Computed values

Zn2HfSnO6 (R3, no. 146); GGA-PBE; lattice constant a: 5.333 Å; lattice constant c: 14.37 Å; density: 7.371 g/cm³; mean distance to the nearest neighbour: 2.018 Å
zeta′-Au5Sn; LDA; lattice constant a: 5.054 Å; lattice constant c: 14.34 Å; density: 17.34 g/cm³; mean distance to the nearest neighbour: 2.888 Å; vs observed: a = 5.092, c = 14.333 Å (diffraction), density = 16300 kg/m³ (ζ')
ordered PbGe0.5Sn0.5 (P3m1, no. 156), pressure: 1 GPa; r²SCAN; lattice constant a: 4.526 Å; lattice constant c: 15.43 Å; density: 7.353 g/cm³; mean distance to the nearest neighbour: 2.785 Å; shortest distance from Pb to its first shell of neighbours: 2.740 Å; longest distance from Pb to its first shell of neighbours: 2.961 Å
ordered HgS0.2Te0.8 (R3m, no. 160); GGA-PBE; lattice constant a: 4.621 Å; lattice constant c: 56.52 Å; density: 7.367 g/cm³; mean distance to the nearest neighbour: 2.794 Å